Within SOGGA, B1 indium nitride (-2.4% biaxial strain in the (110) plane) (remark: without LO-TO splitting) is found to have a highest-frequency Γ mode without LO–TO splitting of 371 cm⁻¹. Experiment gives InN (F-43m) a highest zone-centre phonon of 457 cm⁻¹ (film, Raman scattering). TaNb3As2P2 in Cm (-1.2% biaxial strain in the (001) plane) was studied in GGA-PBEsol (remark: without LO-TO splitting), where its highest-frequency Γ mode without LO–TO splitting equals 405 cm⁻¹. Within MACE-MPA-0 (machine-learned potential), VRuZr₂N₄ in P3m1, trigonal (remark: without LO-TO splitting) is found to have a highest-frequency Γ mode without LO–TO splitting of 565 cm⁻¹. Within r2SCAN meta-GGA, cubic double perovskite barium magnesium tungstate (remark: without LO-TO splitting) is found to have a highest-frequency Γ mode without LO–TO splitting of 811 cm⁻¹. In experiments on it, the highest zone-centre phonon is 807 cm⁻¹ (300 K, Raman spectroscopy). Sc₄Ba₃O₉ in R-3, rhombohedral (+4.5% biaxial strain in the (11-20) plane) was studied in r2SCAN meta-GGA (remark: without LO-TO splitting), where its highest-frequency Γ mode without LO–TO splitting equals 665 cm⁻¹. cadmium orthogermanate in I-42m, tetragonal was studied in r2SCAN meta-GGA (remark: without LO-TO splitting), where its highest-frequency Γ mode without LO–TO splitting equals 749 cm⁻¹. Within MACE-MPA-0 (machine-learned potential), VAu₃S₃Se in R3m, rhombohedral (remark: without LO-TO splitting) is found to have a highest-frequency Γ mode without LO–TO splitting of 350 cm⁻¹. Within rev-vdW-DF2, SnHfS₂Se₂ in P-3m1, trigonal (remark: without LO-TO splitting) is found to have a highest-frequency Γ mode without LO–TO splitting of 332 cm⁻¹. Within GGA-PBEsol, cadmium tin arsenide in P-4m2, tetragonal (remark: without LO-TO splitting) is found to have a highest-frequency Γ mode without LO–TO splitting of 220 cm⁻¹. AgPt₂LaSi₂ in P-3m1, trigonal was studied in GGA-PBEsol (remark: without LO-TO splitting), where its highest-frequency Γ mode without LO–TO splitting equals 312 cm⁻¹. Within r2SCAN meta-GGA, Sn₂NaAgCl₆ in R3, rhombohedral (remark: without LO-TO splitting) is found to have a highest-frequency Γ mode without LO–TO splitting of 260 cm⁻¹. Pd₄CoFeTa₂ in Cmmm, orthorhombic was studied in GGA-PBEsol (remark: without LO-TO splitting), where its highest-frequency Γ mode without LO–TO splitting equals 255 cm⁻¹. Within MACE-MPA-0 (machine-learned potential), PdLiKO₂ in C2/m, monoclinic (remark: without LO-TO splitting) is found to have a highest-frequency Γ mode without LO–TO splitting of 523 cm⁻¹. Within PET-MAD-S 1.6 (machine-learned potential), dihafnium silicide in I4/mcm, tetragonal (+1% uniaxial strain along [110]) (remark: without LO-TO splitting) is found to have a highest-frequency Γ mode without LO–TO splitting of 323 cm⁻¹. Ta6C5 in C2/m (-1% biaxial strain in the (001) plane) was studied in GGA-PBEsol (remark: without LO-TO splitting), where its highest-frequency Γ mode without LO–TO splitting equals 735 cm⁻¹. Within r2SCAN meta-GGA, NiNb₂ in I4/mcm, tetragonal (+0.8% biaxial strain in the (100) plane) (remark: without LO-TO splitting) is found to have a highest-frequency Γ mode without LO–TO splitting of 306 cm⁻¹. Within GFN1-xTB (tight binding), In2Ga3As5 in Imm2 (remark: without LO-TO splitting) is found to have a highest-frequency Γ mode without LO–TO splitting of 256 cm⁻¹. Experiment gives In0.4Ga0.6As (alloy, F-43m) a highest zone-centre phonon of 260 cm⁻¹ (far-infrared reflectivity). Within PET-OMat-S (machine-learned potential), ScAsS in P4/nmm (remark: without LO-TO splitting) is found to have a highest-frequency Γ mode without LO–TO splitting of 268 cm⁻¹. Within r2SCAN meta-GGA, MgCuCaSi₂ in I-4m2, tetragonal (on the lattice of CaAgMgSi2) (remark: without LO-TO splitting) is found to have a highest-frequency Γ mode without LO–TO splitting of 394 cm⁻¹. ordered Hf₀.₅Zr₁.₅Pt in P4mm, tetragonal was studied in r2SCAN meta-GGA (remark: without LO-TO splitting), where its highest-frequency Γ mode without LO–TO splitting equals 227 cm⁻¹. Within N12, AlIn₂AsSb₂ in P3m1, trigonal (remark: without LO-TO splitting) is found to have a highest-frequency Γ mode without LO–TO splitting of 354 cm⁻¹. Within PET-OMAD-S (machine-learned potential), Ca₂SrSb₂ in P-3m1, trigonal (remark: without LO-TO splitting) is found to have a highest-frequency Γ mode without LO–TO splitting of 189 cm⁻¹. MoHfS₃Te in P3m1, trigonal was studied in r2SCAN+rVV10 (remark: without LO-TO splitting), where its highest-frequency Γ mode without LO–TO splitting equals 390 cm⁻¹. In₆N₂P₃As in P3m1, trigonal was studied in GGA-PBEsol (remark: without LO-TO splitting), where its highest-frequency Γ mode without LO–TO splitting equals 513 cm⁻¹. Within HSE06 hybrid DFT, Ba2CaSbBr2Cl in P4/mmm (remark: without LO-TO splitting) is found to have a highest-frequency Γ mode without LO–TO splitting of 154 cm⁻¹. GaB₃As₃Bi in P3m1, trigonal was studied in BLYP (remark: without LO-TO splitting), where its highest-frequency Γ mode without LO–TO splitting equals 595 cm⁻¹. Within GGA-PBEsol, CuRb₃I₂ in Immm, orthorhombic (+1.5% biaxial strain in the (001) plane) (remark: without LO-TO splitting) is found to have a highest-frequency Γ mode without LO–TO splitting of 78 cm⁻¹. Within GGA-PBEsol, strontium orthosilicate in I4/mmm, tetragonal (remark: without LO-TO splitting) is found to have a highest-frequency Γ mode without LO–TO splitting of 611 cm⁻¹. CoPtHf₄ in P4/mmm, tetragonal was studied in MACE-MPA-0 (machine-learned potential) (remark: without LO-TO splitting), where its highest-frequency Γ mode without LO–TO splitting equals 164 cm⁻¹. CuFe₂MnN in P4/mmm, tetragonal was studied in GGA-PBEsol (remark: without LO-TO splitting), where its highest-frequency Γ mode without LO–TO splitting equals 635 cm⁻¹. Ta2WMo in Fm-3m was studied in PET-OMat-S (machine-learned potential) (remark: without LO-TO splitting), where its highest-frequency Γ mode without LO–TO splitting equals 214 cm⁻¹. ordered Cd₀.₂₅Zn₀.₇₅S in P-4m2, tetragonal was studied in PET-MAD-S 1.6 (machine-learned potential) (remark: without LO-TO splitting), where its highest-frequency Γ mode without LO–TO splitting equals 326 cm⁻¹.